r²SCAN predicts that HfSiC2 in P3m1 (remark: doubtful) has an electron band mass of 0.74 mₑ.
PBE predicts that ω-titanium has an incompressibility of 118 GPa. Experiment gives it a bulk modulus of 107 GPa (equation of state from high pressure-temperature diffraction).
GFN1-xTB (tight binding) predicts that Hf1 O8 Ti3 in Pm (remark: doubtful: it relaxed to a cell whose proportions differ from the given one's by over 8%) has a mean atomic volume of 15.9 A^3/atom.
PBE gives IrAg in R-3m (remark: doubtful) an average DOS within approximately ±0.2 eV of the Fermi level of 1.183 states/eV per atom.
SevenNet-0 (machine-learned potential) gives spinel magnesium thioaluminate a mean atomic volume of 19.1 A^3/atom. Experimentally, MgAl2S4 (Pnma) has a volume of 19.10 Å³/atom (diffraction).
PBEsol predicts that Sc2B3N5 in R3m (remark: doubtful) has an electron band mass of 2.03 mₑ.
r²SCAN predicts that Co2 Fe1 Pd1 in I4/mmm (-1.2% biaxial strain parallel to (001)) has a mean atomic volume of 12.2 A^3/atom.
PBE+D3 gives Bi1 Sb3 Se6 in R3m a formation energy per atom of -0.29 eV per atom.
LAK gives C2 Nb1 Ta1 in P3m1 an average DOS within approximately ±0.4 eV of the Fermi level of 0.355 states/eV per atom.
PBEsol gives Pd4 Se1 in P-42_1c ((001) plane strained biaxially by +1%, remaining dimensions unchanged) a theoretical band gap of 0.00 eV. As measured, unstrained Pd4 Se1 (P-421c) has a band gap of 0 eV (a metal, no gap).
r²SCAN predicts that Nb2 O10 P1 Ta1 in Pm (cell parameters taken from TaNb2VO10) has a mean NN distance of 1.781 angstrom and a mean P-site bond distance (CN = 5) of 1.739 angstrom.
r²SCAN predicts that Ba3 Hf1 O9 Sn2 in P4/mmm (-3% biaxial strain parallel to (001)) has an elastic strain energy of 31.57 meV per atom and a mean in-plane normal stress in the tension-positive convention of -12.26 GPa.
PBEsol predicts that tetragonal lead titanate ((001) plane strained biaxially by +2%, remaining dimensions unchanged) has a min. optical phonon freq. at Γ (imag. as negative) of 79.13 cm-1, a mean high-frequency relative permittivity of 7.018, a zero-frequency electronic refractive index (directional average) of 2.649 and a refractive index difference n_e − n_o of -0.099. When unstrained PbTiO3 (P4mm) is measured, the electronic permittivity is 7 (300 K). When unstrained PbTiO3 (tetragonal, P4mm) is measured, the refractive index is 2.75 (at 589 nm).
PBEsol predicts that a nanosheet of S1 Ta2 Te3 has an average DOS within approximately ±0.2 eV of the Fermi level of 0.689 states/eV per atom.
HSE06@PBE predicts that Al1 Ga1 N2 in P3m1 has a theoretical lowest direct bandgap of 3.884 eV.
MACE-MPA-0 (machine-learned potential) predicts that Ca2 O6 Sc1 Ta1 in Amm2 has a min. optical phonon freq. at Γ (imag. as negative) of -69.12 cm-1.
PBEsol predicts that Li1 Rb1 Te2 in P6_3/mmc (1.5 GPa) has a length of lattice vector a of 4.723 angstrom, a c-axis length of 13.91 angstrom, a ρ_calc of 4.295 g/cc, a mean NN distance of 2.989 angstrom and a mean Rb-site bond distance (CN = 6) of 3.450 angstrom.
r²SCAN predicts that cubic strontium titanate has a Hill shear modulus of 122.8 GPa, a Young's modulus (Voigt–Reuss–Hill average) of 300.9 GPa, an elastic stiffness c11 of 348.3 GPa, an elastic stiffness c12 of 99.89 GPa and an elastic stiffness c44 of 121.8 GPa. Experimentally, it has a shear modulus of 115 GPa, a Young's modulus of 267 GPa, a C11 of 316 GPa (cubic perovskite), a C12 of 102.7 GPa (single crystal, 300 K) and a C44 of 125 GPa (cubic perovskite, resonant ultrasound spectroscopy).
SevenNet-l3i5 (machine-learned potential) gives half-Heusler ScPtSb in F-43m a Hill shear modulus of 35.62 GPa, a Young's modulus (Voigt–Reuss–Hill average) of 95.38 GPa, an elastic stiffness c11 of 145.0 GPa, an elastic stiffness c12 of 75.43 GPa, an elastic stiffness c44 of 36.21 GPa and a ν_VRH of 0.339.
PBE gives Ge2HfSiO6 in P4/mmm an electron band mass of 0.23 mₑ.
MACE-MPA-0+D3(BJ) (machine-learned potential) gives β-gallium(II) sulfide in P6_3/mmc (remark: without LO-TO splitting) a highest Γ-point phonon frequency of 356 cm-1. As measured, it has a highest zone-centre phonon of 360.6 cm⁻¹ (β, single crystal, 298 K, A1g, highest Raman-active mode, Raman scattering).
rVV10 gives S3 Se1 Sn1 Zr1 in P3m1 an elastic stiffness c33 of 38.33 GPa and an elastic stiffness c44 of 7.68 GPa.
GLLB-SC gives M'-yttrium tantalate (-2.25% biaxial strain parallel to (001)) a theoretical band gap of 6.69 eV. In experiments on YTaO4 (P2/c), the optical gap is 5.1 eV (at an unstated temperature, from absorption and luminescence, on a powder).
PBEsol predicts that inverse perovskite Ba3PbO in Pm-3m has a mean atomic volume of 32.4 A^3/atom. As measured, Ba3PbO (Pm-3m) has a volume of 32.54 Å³/atom (diffraction).
MACE-MPA-0 (machine-learned potential) gives titanium orthosilicate in Pmn2_1 a Hill shear modulus of 144.1 GPa and a Young's modulus (Voigt–Reuss–Hill average) of 359.4 GPa.
PBEsol gives Mo2 N4 Nb1 Ti1 in Cm (4.5 GPa) a mean atomic volume of 9.8 A^3/atom.
PBEsol predicts that Co1 Cu2 Ni2 in R3m (-1.5% biaxial strain parallel to (0001)) has a magnetization M of 0.43 μB per atom.
PBE gives Ge2 Ho1 Ni2 Rh1 in Cmmm a length of lattice vector a of 5.251 angstrom, a lattice constant b of 9.419 angstrom and a c-axis length of 3.778 angstrom.
PBEsol predicts that Co2Pd2SiGe in P3m1 has an average DOS within approximately ±0.2 eV of the Fermi level of 0.648 states/eV per atom.
PBE+rVV10L+U predicts that Ba1 F4 Fe1 in Cmc2_1 (↑↓↑↓ spin stacking of (001) planes) has a largest atomic spin magnetic moment of 3.801 μ_B. In the lab, Ba1 F4 Fe1 (Cmc21) shows an ordered moment of 4.2 μB (for Fe).
PBE gives Al8 Mn4 Zr1 in I4/mmm a formation energy per atom of -0.34 eV per atom.
SevenNet-0 (machine-learned potential) gives Al1 Ga1 In1 P3 in Imm2 a mean atomic volume of 22.5 A^3/atom.